1. L12 LaPb3: r²SCAN νH 0.305, isotropic aggregate VP 2.836 km s⁻¹, transverse sound velocity vt of the polycrystalline aggregate 1.502 km s⁻¹, Debye temperature from elastic constants 160.4 K
2. B19 WIr (Pmma), +0.75% biaxial strain in the (100) plane: SCAN mean atomic volume 14.6 Å3/atom; vs experiment: unstrained WIr (Pmma): volume 14.78 Å³/atom (diffraction)